PbLaO2Cl (P21/m, no. 11), (001) face, d_slab = 15.8 Å | HSE06 | VBM depth below vacuum: 5.75 eV
intermetallic CaCuAl (I4/mmm, no. 139), (100) face, d_slab = 4.3 Å | optB88-vdW | N(E) within ~0.2 eV of EF: 0.760 states/eV per atom
2H-WS2, Se at the S position (Se_{S}), substituted fraction x = 1/16 | HSE06+D3(BJ) | calculated largest Eg near the Fermi energy: 1.269 eV | calculated electronic gap between occupied and empty levels: 1.269 eV [experiment: undoped WS2 (2H, P63/mmc): band gap 1.35 eV (bulk)]
intermetallic Rh2In2Sn, slab cut parallel to the (10-10) plane, around 8 Å in thickness, indices relative to the ordered structure's axes, outermost In exchanged for Al | SOGGA (remark: doubtful) | N(E) within ~0.2 eV of EF: 0.504 states/eV per atom
Al2InBP4 (Amm2, no. 38) | PBEsol | B0: 86 GPa
tetragonal TiSrO3, H at the O position (H_{O}) (6-fold site), substituted fraction x = 1/24 | r2SCAN (remark: doubtful: the moment doesn't fit the electron count, so bands are partly filled on this k-mesh) | total magnetization of the cell: 0.628 μ_B | maximum site-projected spin moment: 0.089 μ_B
GaAlLu2Zn2Se2Te6 (P1, no. 1) | PBEsol | mh* (harmonic average over directions): 0.776 m_0 | ΔE_mix vs. P1 ZnLuAlSeTe3 and P1 ZnLuGaSeTe3: 0.005 meV per atom
HfTi2N2 (hafnium titanium nitride) (Immm, no. 71), (100) face, d_slab = 9.3 Å | r²SCAN+D3(BJ)-ATM+SOC | calculated band gap: 0.00 eV
GaAs (gallium arsenide) (P42/mnm, no. 136) | r²SCAN+D3(BJ) | atomic volume: 23.7 A^3/atom [experiment: GaAs (F-43m): volume 22.59 Å³/atom (diffraction)]
MgYCuP2 (magnesium yttrium copper phosphide) (P3m1, no. 156), (11-20) face, d_slab = 12.0 Å | r2SCAN | VBM depth below vacuum: 3.90 eV
Zn2Ba2AsSbF2 (P4mm, no. 99), Au at the Zn position (Au_{Zn}), substituted fraction x = 1/8 | BEEF-vdW (remark: doubtful: it includes the strain energy of another functional's geometry) | energy of substitution: 0.45 eV
intermetallic V4WSn (Cmmm, no. 65) | r2SCAN | volumetric mass density: 9.342 g/cm3 | average nearest-neighbor distance: 2.585 angstrom | unit-cell parameter a: 4.406 angstrom | lattice constant b: 12.48 angstrom | lattice parameter c: 3.273 angstrom | average nearest-neighbor distance around V (CN = 8): 2.685 angstrom
1T-SiTe2 (P-3m1, no. 164), Se at the Si position (Se_{Si}), doped with 25% selenium | r2SCAN | N(E) within ~0.4 eV of EF: 0.341 states/eV per atom
LaCu6Si2 (lanthanum copper silicide) (P4/mmm, no. 123) | HSE06 | N(E) within ~0.4 eV of EF: 0.301 states/eV per atom
Y6Al2C (yttrium aluminum carbide) (Fm-3m, no. 225), (111) face, d_slab = 11.1 Å | r2SCAN | electron work function: 3.62 eV
Os7Ru2As6 (osmium ruthenium arsenide) (R3, no. 146) | PBEsol | E_form: 0.36 eV per atom
NaHF2 (Pnnm, no. 58), Hg at the Na position (Hg_{Na}), substituted fraction x = 1/8 | MACE-MPA-0+D3(BJ) (machine-learned potential) | energy of substitution: 4.58 eV
double perovskite TaAlSr2O6, S at the O position (S_{O}), doped with 8.33% sulfur | HSE06 | calculated largest Eg near the Fermi energy: 4.103 eV | calculated electronic gap between occupied and empty levels: 4.103 eV
SrPb5Te6 (P-31m) | SevenNet-l3i5 (machine-learned potential) | VRH shear modulus G: 16.85 GPa | E_VRH: 43.53 GPa | ω_max(Γ) of the simulation cell: 111.6 cm⁻¹ | ΔE_mix vs. P63/mmc SrTe and P63/mmc PbTe: 2.618 meV per atom | Hill-averaged Poisson ratio: 0.291 | polycrystalline longitudinal sound velocity: 2.809 km s⁻¹
Na2LiTlCl6 (sodium lithium thallium chloride) (R3, no. 146), neutral missing Tl atom (v_{Tl}), 40-atom cell, μi = μi(pure element) | LDA (remark: doubtful: it includes the strain energy of another functional's geometry) | energy of formation: 5.52 eV
Zn6GeO8 (Fm-3m) | r2SCAN | E_form: -1.60 eV per atom
ScHfSb (P4/nmm) | r²SCAN+SOC | N(E) within ~0.4 eV of EF: 0.747 states/eV per atom
TiSiO4 (P-421m, no. 113), (100) face, d_slab = 10.9 Å | PBEsol | VBM depth below vacuum: 7.65 eV
Al6NP3As2 (Pm, no. 6) | GFN1-xTB (tight binding) | B0: 70 GPa